crystal & space group & system & functional & remark & result & experiment \\
\hline
LuMoO4Cl & P-1 & +2% biaxial strain in the (001) plane & DFT-r2SCAN & - & lattice parameter a 6.001 Å; b lattice parameter 6.595 Å; lattice constant c 6.764 Å; mass density 5.137 g/cm³; mean nearest-neighbor separation 1.962 Å; d$_{min}$(Cl–first shell) 2.686 Å & LuMoO4Cl (P-1): a = 5.914, c = 6.814 Å (on the paper's own axes) \\
La$_{2}$RuGe & Amm2 & - & DFT-HSE06 & - & electronic DOS in a window of about ±0.2 eV centered on the Fermi energy 0.311 states/eV per atom; average electron speed at the Fermi level 4.493 10⁵ m/s; Hill shear modulus 23.01 GPa; modulus of elasticity (Hill average) 61.66 GPa; Poisson's ratio ν$_{H}$ in the Hill approximation 0.340; polycrystalline P-wave velocity 3.586 km/s & - \\
NaBaSF & P4/nmm & - & r2SCAN+D4 & - & E$_{form}$ -2.68 eV/atom & - \\
wurtzite GaN & - & -1.2% [1$\bar{1}$00] uniaxial strain & GFN1-xTB (tight binding) & - & average volume per atom 12.9 Å^3/atom & unstrained GaN (P63mc): volume = 11.52 Å³/atom (diffraction) \\
K$_{2}$NaLiZn$_{2}$Se$_{4}$ & C222 & - & evGW0@PBEsol & - & calculated direct band gap 2.873 eV & - \\
Pb$_{3}$SnS$_{3}$Se & R3m & - & PET-OMAD-S (machine-learned potential) & - & C44 45.34 GPa; Poisson's ratio ν$_{H}$ in the Hill approximation 0.300; polycrystalline P-wave velocity 3.403 km/s; v$_{t}$ (polycrystal) 1.819 km/s; Debye temperature Θ$_{D}$ from the average sound velocity 204.6 K & - \\
Zr$_{2}$PtSi$_{2}$ & Immm & - & DFT-PBEsol & - & electronic DOS in a window of about ±0.4 eV centered on the Fermi energy 0.550 states/eV per atom & - \\
Cs$_{4}$KClI$_{4}$ & Immm & - & DFT-HSE06 & - & average distance d$_{avg}$ from K to the 6 nearest atoms 3.650 Å & - \\
CsInBr$_{2}$ & R$\bar{3}$m & - & DFT-HSE06 & - & calculated bandgap energy 3.42 eV & - \\
Ti4SeS & P-6m2 & - & DFT-PBEsol & - & average volume per atom 16.2 Å^3/atom & - \\
Al$_{2}$InP$_{3}$ & P3m1 & - & DFT-PBEsol & - & average volume per atom 22.0 Å^3/atom & - \\
Ge$_{4}$C & R3m & +3% (0001) biaxial strain, out-of-plane dimension fixed & PET-OMat-S (machine-learned potential) & - & elastic strain energy 16.65 meV/atom; mean in-plane stress σ$_{∥}$ (positive = tensile) 4.433 GPa & - \\
Nb$_{2}$PdSi$_{2}$ & Immm & -0.75% [100] uniaxial strain & DFT-r2SCAN & - & maximum first-shell bond length around niobium 3.316 Å; average transverse strain 0.248 % & - \\
Ti$_{5}$Si & R32 & - & DFT-r2SCAN & without LO-TO splitting & maximum zone-center phonon frequency (no LO-TO splitting) 391 cm^-1 & - \\
InB$_{3}$Sb$_{2}$As$_{2}$ & Amm2 & ε$_{biax}$ = -4.5% in the (001) plane & DFT-PBEsol & - & softest optical mode frequency at q = 0 (negative if unstable) 35.53 cm^-1 & - \\
Fr$_{5}$CuO$_{2}$Po & P4/mmm & +0.5% [110] uniaxial strain & DFT-PBEsol & without LO-TO splitting & maximum zone-center phonon frequency (no LO-TO splitting) 601 cm^-1 & - \\
wurtzite ZnO & P6$_{3}$mc & ε$_{biax}$ = -2% in the (10$\bar{1}$0) plane & DD-PBE0 & - & calculated direct band gap 2.954 eV & unstrained ZnO (wurtzite, P63mc): band gap = 3.2 eV \\
TiZrSn$_{2}$As$_{2}$ & P4mm & constrained to the TiZrSn$_{2}$Sb$_{2}$ lattice & DFT-HSE06 & without LO-TO splitting & maximum zone-center phonon frequency (no LO-TO splitting) 210 cm^-1 & - \\
MgZrZn & P4/nmm & - & HSE12s & - & average volume per atom 20.0 Å^3/atom & - \\
CdZnS$_{2}$ & Cm & - & DFT-PBEsol & - & E$_{form}$ -0.73 eV/atom & - \\
HfPt$_{2}$Ga & P6$_{3}$/mmc & - & SCAN+rVV10 & - & average volume per atom 16.4 Å^3/atom & - \\
CdHg$_{2}$ZnTe$_{4}$ & P$\bar{4}$m2 & ε$_{biax}$ = +2% in the (110) plane & DFT-r2SCAN & without LO-TO splitting & maximum zone-center phonon frequency (no LO-TO splitting) 171 cm^-1 & - \\
GaAlTe3 & R32 & - & DFT-r2SCAN & - & electronic DOS in a window of about ±0.2 eV centered on the Fermi energy 0.099 states/eV per atom; Hill shear modulus 18.52 GPa; modulus of elasticity (Hill average) 49.99 GPa; C11 88.93 GPa; C12 47.97 GPa; C13 31.99 GPa & - \\
Ga$_{2}$AlAsSb$_{2}$ & P3m1 & +1.5% [0001] uniaxial strain & LAK & - & average volume per atom 28.8 Å^3/atom & - \\
Mn2SnS4 & Cmmm & +0.75% shear strain between [010] and [100] & DFT-r2SCAN & - & calculated direct band gap 1.044 eV & - \\
Ga$_{2}$Sb & P6$_{3}$/mmc & +1.2% [0001] uniaxial strain & DFT-PBEsol & - & electronic DOS in a window of about ±0.2 eV centered on the Fermi energy 0.394 states/eV per atom; axial stress under uniaxial loading (tensile positive) 0.830 GPa & - \\
Co$_{2}$Al$_{2}$GaSi & Imma & - & MACE-MPA-0 (machine-learned potential) & - & average volume per atom 13.9 Å^3/atom & - \\
K$_{3}$InBr$_{4}$ & I4/mmm & ε$_{biax}$ = +3.6% in the (001) plane & DFT-r2SCAN & - & strain perpendicular to the (001) plane -0.978 % & - \\
CuBS$_{2}$ & I$\bar{4}$2d & ε$_{biax}$ = +3% in the (110) plane & r2SCAN+D3(BJ) & without LO-TO splitting & maximum zone-center phonon frequency (no LO-TO splitting) 646 cm^-1 & - \\
NaZr$_{2}$AsTe$_{2}$ & R$\bar{3}$m & - & DFT-HSE06 & - & E$_{form}$ -1.22 eV/atom & - \\
Ta2GaC MAX phase & P63/mmc & +1.2% biaxial strain in the (0001) plane & DFT-HSE06 & - & softest optical mode frequency at q = 0 (negative if unstable) 64.41 cm^-1 & - \\
MgLa$_{2}$HfO$_{6}$ & C2/m & - & r2SCAN+D3(BJ)-ATM & - & average volume per atom 13.0 Å^3/atom & - \\